Compound; Symmetry; Case; Theory; Remark; Result; experiment
TaAs; I41md, tetragonal; +3% biaxial strain in the (110) plane, other dimensions held; DFT (PBEsol); -; lowest ω_opt(Γ) (< 0 if imaginary) 112.6 cm-1; -
InGa2AsSb2; I-4m2; +1% uniaxial strain along [100]; DFT (PBEsol); -; atomic volume 28.5 A^3/atom; -
InPS4; I-4, tetragonal; -1.5% biaxial strain in the (100) plane; DFT (PBEsol); -; atomic volume 23.4 A^3/atom; unstrained InPS4 (I-4): volume 23.87 Å³/atom (diffraction)
MnCl2; C2/m; -2% biaxial strain in the (001) plane; rev-vdW-DF2; -; "first-shell Cl bond distance (max.) 2.513 Å; relative change in the (001) interplanar spacing 1.533 %"; -
LiCuMnO3; C2/m; -; PBE+U; -; "unit-cell edge length a 5.321 Å; b 8.757 Å; unit cell dimension c 5.471 Å; ∠(a, c) of the conventional cell 114.7 °"; -
In12CuAg2Au; Pmm2, orthorhombic; -0.8% biaxial strain in the (100) plane; DFT (r2SCAN); -; "D(E) averaged from about 0.4 eV below to about 0.4 eV above EF 0.321 states/eV per atom; mean in-plane stress σ∥ (positive = tensile) -0.556 GPa"; -
ordered Ga0.75Al0.25N; Amm2, orthorhombic; +1% uniaxial strain along [010]; DFT (PBE); -; effective mass of electrons 0.20 m_e; -
θ-Al2O3; -; at 2.5 GPa; DFT (PBEsol); doubtful; directionally averaged hole effective mass (harmonic mean) 3.840 m_e; -
ZnNa2SiO4; Pc, monoclinic; -1.2% biaxial strain in the (001) plane; MACE-MPA-0 (machine-learned potential); -; atomic volume 13.0 A^3/atom; unstrained ZnNa2SiO4 (Pc): volume 12.51 Å³/atom (diffraction)
vacancy-ordered double perovskite PtCs2Cl6; -; -; DFT (PBE); -; "isotropic Poisson ratio (VRH) 0.278; aggregate compressional wave velocity VP 2.629 km s⁻¹; isotropic aggregate VS 1.459 km s⁻¹; θD^el 155.6 K"; -
Mn2OS; P-4m2; -; RPBE; doubtful: it includes the strain energy of another functional's geometry; formation energy from the elements -1.07 eV per atom; -
Co5Fe3; Amm2, orthorhombic; -; DFT (PBEsol); -; first-shell Fe bond distance (max.) 2.517 Å; -
ferroelectric orthorhombic HfO2; -; -; DFT (PBEsol); -; "unit-cell edge length a 5.228 Å; b 5.017 Å; unit cell dimension c 5.042 Å; volumetric mass density 10.57 g cm⁻³; average nearest-neighbor distance ⟨dNN⟩ 2.059 Å; shortest Hf–X distance (X any atom) 2.030 Å"; HfO2 (phase not stated): density 10.2 g/cm³
Bi2AuCuS4; Pm; -0.75% biaxial strain in the (001) plane; DFT (LDA); doubtful: the gap is so narrow that the bands may be crossed or inverted; computed band gap Eg 0.11 eV; -
ordered Si0.5Ge0.5; P63/mmc, hexagonal; -; optB88-vdW; -; bulk modulus 60 GPa; -
TiGeO4; Cmmm, orthorhombic; +1.6% biaxial strain in the (001) plane; DFT (PBE); -; computed band gap Eg 1.23 eV; -
Ni3Pd3CoMn; P-4m2, tetragonal; -3% biaxial strain in the (001) plane, other dimensions held; DFT (PBE); -; magnetization M 1.08 μB per atom; -
CoCaF4; C2/c, monoclinic; -; DFT (r2SCAN); -; magnetization M 0.00 μB per atom; -
HfMo2N3; P-3m1; -; DFT (PBEsol); -; formation energy from the elements -0.91 eV per atom; -
TaNbP2; Imm2; Imm2 order with 17% unlike pairs; DFT (LDA); -; formation energy from the elements -1.08 eV per atom; -
OsNa2O4; P-62m, hexagonal; -; SevenNet-l3i5 (machine-learned potential); -; atomic volume 12.3 A^3/atom; -
ordered Hf0.5Zr0.5O2; Pc, monoclinic; -; DFT (PBE); -; computed Eg^dir 4.154 eV; -
NbTaCN; P-6, hexagonal; -; DFT (r2SCAN); doubtful: it includes the strain energy of another functional's geometry; formation energy from the elements -0.85 eV per atom; -
La2Si2O7; Fd-3m; -2.4% uniaxial strain along [001]; hybrid DFT (HSE06); -; computed Eg^dir 5.510 eV; -